Computed values

Calculations on the (311) surface of TaRhGe (F-43m) with r2SCAN+rVV10 (remark: may be polar) yield a surface energy σ of 2.86 J m-2. With r2SCAN, we obtain for the (0001) surface of Ti4C2ON (R-3m) a surface energy σ of 1.57 J m-2. Calculations on the cesium niobium molybdenum telluride CsNbMoTe4 (Pbcm, no. 57) (temperature: 300) with r2SCAN yield a highest principal lattice thermal conductivity (LTC) at 300 K from an r2SCAN phonon BTE calculation of 2.86 W/m-K, an isotopically pure average lattice thermal conductivity at 300 K (r2SCAN, BTE) of 2.05 W/m-K, a fractional four-phonon contribution to the inverse lifetime of heat-carrying phonons at 300 K from Boltzmann transport theory at the r2SCAN level of 8.0 %, a Λ50 at 300 K (phonon BTE, r2SCAN) of 24.4 nm, an a-axis lattice thermal conductivity at 300 K (r2SCAN, phonon BTE) of 2.86 W/m-K and a κph(300 K) parallel to b from the Peierls–Boltzmann equation at the r²SCAN level of 0.52 W/m-K. With r2SCAN, we obtain for the scandium indium oxide Sc3InO6 (R-3, no. 148) a V/N of 12.3 Å³ per atom. Calculations on the barium hafnium zirconium oxide Ba7HfZr6O21 (R-3, no. 148) with r2SCAN yield a rigidity modulus of 102 GPa and an elastic modulus of 253 GPa. With r2SCAN, we obtain for the lead bismuth oxide PbBi6O12 (P-1, no. 2) an incompressibility of 71 GPa. With r2SCAN, we obtain for GeO2 (Pbca, no. 61) a V/N of 9.7 Å³ per atom. Experimentally, GeO2 (P42/mnm) has a volume of 9.23 Å³/atom (diffraction). Calculations on hexagonal C40 TiSi2 with linear response in r2SCAN yield a λep of 0.34. With r2SCAN+rVV10, we obtain for Zn2AuInTe4 (I-42m) a V/N of 30.4 Å³ per atom. With r2SCAN, we obtain for the (112) surface of Mg2CdAs2 (I41/acd) an ionization potential (IP) of 4.42 eV. With r2SCAN, we obtain for the titanium tantalum nitride Ti4TaN3 (Cmcm, no. 63) an incompressibility of 229 GPa. Calculations on the actinium vanadium oxide AcVO4 (P2_1/c, no. 14) with r2SCAN yield an a-axis lattice thermal conductivity at 600 K (r2SCAN, phonon BTE) of 1.26 W/m-K, a κph(600 K) parallel to b from the Peierls–Boltzmann equation at the r²SCAN level of 1.14 W/m-K, a c-axis lattice thermal conductivity at 600 K from the Boltzmann transport equation with r2SCAN of 1.21 W/m-K, a Λ50 at 600 K (phonon BTE, r2SCAN) of 5.6 nm, an isotopically pure average lattice thermal conductivity at 600 K (r2SCAN, BTE) of 1.20 W/m-K and a fractional four-phonon contribution to the inverse lifetime of heat-carrying phonons at 600 K from Boltzmann transport theory at the r2SCAN level of 17.0 %. Calculations on the lithium thallium molybdenum fluoride LiTl2MoF6 (Fm-3m, no. 225) with r2SCAN+U (remark: the magnetic order is undecided) yield a magnetic moment per atom of 0.30 Bohr magnetons per atom. With r2SCAN, we obtain for the tantalum nitride Ta2N (P-3m1, no. 164) a rigidity modulus of 120 GPa and an elastic modulus of 316 GPa. When Ta2N (P63/mmc) is measured, the Young's modulus is 400 GPa (film, vacuum annealed at 600 C, on sapphire, nanoindentation). With DD-RSH-CAM with spin-orbit coupling, we obtain for Cs2SeO3 (P-3m1, no. 164) an offset of the lowest direct gap above the band gap calculated with DD-RSH-CAM of 0.08 eV. Calculations on double perovskite Sr2AlTaO6 (Fm-3m) (temperature: 300) with Boltzmann equation in r2SCAN yield an average lattice thermal conductivity at 300 K from the Boltzmann transport equation with r2SCAN of 9.44 W/m-K, a lattice thermal conductivity along the least conductive direction at 300 K (r2SCAN) of 9.40 W/m-K, an anisotropy factor κ_lat(max)/κ_lat(min) at T = 300 K from the BTE with the r2SCAN meta-GGA of 1.00, an average frequency-normalised phonon linewidth at 300 K (Boltzmann transport, r2SCAN) of 1.83 % and a Wigner coherence term as a fraction of the total lattice thermal conductivity at 300 K (r2SCAN, Boltzmann transport) of 7.25 %. With HSE06, we obtain for ZnCo2O4 (Fd-3m) (temperature: 300) a HSE06 κph(300 K) along the crystallographic c axis from the Peierls–Boltzmann equation of 65.35 W/m-K. With HSE06, we obtain for La4O4(Se2)(SeO3) (P-1, no. 2) a computed E_gap of 3.27 eV. Calculations on Mg3Al4C4S (P6_3/mmc, no. 194) with Meep, on r2SCAN with the gap of HSE06 yield a flat-lens zone efficiency at λ = 633 nm of 69 %. With Boltzmann equation in r2SCAN+U, we obtain for delafossite CuScO2 (R-3m) (temperature: 300) an average κ_lat (r2SCAN+U, 300 K) of 24.6 W/m-K, a r2SCAN+U BTE phonon thermal conductivity κph in the direction of poorest heat conduction at 300 K of 20.67 W/m-K, a κL,max/κL,min at 300 K from the r²SCAN+U phonon BTE of 1.57, a mean relative phonon linewidth at 300 K (BTE, r2SCAN+U) of 1.59 % and a wave-like tunneling fraction of the lattice thermal conductivity at 300 K from the Boltzmann transport equation with r2SCAN+U of 0.61 %. With the bands' velocities (r2SCAN, with PBEsol's spin-orbit correction), we obtain for TaB (Pnma) (spin-orbit: if heavy) a bare plasma frequency from the r2SCAN functional, after any correction for spin-orbit effects of 3.89 eV. Calculations on Nb3VN4 (P-6m2) with r2SCAN yield a crystal density of 7.77 g cm⁻³, a decomposition energy ΔEd (compound minus competing phases) of 55 meV/atom, an atomization energy per atom of 6.68 eV atom⁻¹ and a Fermi-level density of states of 0.09 per eV per atom. Calculations on the iron cobalt silicide Fe2Co7Si3 (Immm, no. 71) with r2SCAN yield a largest site-resolved magnetic moment of 3.00 μ_B, a magnetic polarization J of 1.36 T, a magnitude of the spin polarization at the Fermi level of 61 % and an energy advantage of parallel spin alignment over the best alternative arrangement of 109 meV per magnetic atom. Calculations on the palladium bromide PdBr2 (R-3, no. 148) with r2SCAN+rVV10 yield a highest principal lattice thermal conductivity (LTC) at 300 K from an r2SCAN phonon BTE calculation of 0.81 W/m-K. Calculations on LiAlTiO4 (P4322) with r2SCANh yield a high-frequency relative permittivity of 3.71, a min. optical phonon freq. (Γ point) of 105 1/cm and a highest Γ-point phonon frequency including LO–TO splitting of 812 1/cm. Calculations on ordered ScTe0.5S0.5 (P6_3/mmc, no. 194) with r2SCAN, for the best-conducting or the mean polarisation (remark: above a zero of ε1 at 2.37 eV that is too damped to count) yield a lowest plasmon resonance energy (max-conductivity or avg. polarization) of 18.18 eV. With HSE06, we obtain for the nickel oxide Ni12O13 (R-3, no. 148) a crystal density of 6.52 g cm⁻³ and a decomposition energy ΔEd (compound minus competing phases) of 98 meV/atom. Calculations on the copper palladium oxide Cu3PdO4 (Cmmm, no. 65) (temperature: 300) with r2SCAN+U (remark: without scattering by spins) yield a lattice thermal conductivity along the most conductive direction at 300 K (BTE, r2SCAN+U) of 73.49 W/m-K, an orientation-averaged κph at 300 K with all elements monoisotopic (Boltzmann transport, r2SCAN with a Hubbard U correction) of 59.05 W/m-K, a κph,a (300 K, r2SCAN+U BTE) of 73.49 W/m-K, a lattice thermal conductivity along the b axis at 300 K (BTE, r2SCAN+U) of 53.55 W/m-K and a phonon thermal conductivity in the c direction at 300 K from the BTE with r2SCAN+U force constants of 42.00 W/m-K. With r2SCAN, we obtain for the (331) facet of niobium boride NbB12 (Fm-3m, no. 225) a surface energy σ of 2.43 J m-2. Calculations on Hf2CPo (P6_3/mmc, no. 194) with PBEsol yield a crystal density of 13.37 g cm⁻³, a decomposition energy ΔEd (compound minus competing phases) of 57 meV/atom and a Fermi-level density of states of 0.26 per eV per atom. Calculations on Sr4Ge3N2 (P2_1/m, no. 11) with r2SCAN+rVV10 yield a rigidity modulus of 35 GPa and an elastic modulus of 87 GPa. With r2SCAN, we obtain for the hafnium titanium nitride HfTi2N2 (Immm, no. 71) a formation energy per atom of -1.68 eV atom⁻¹.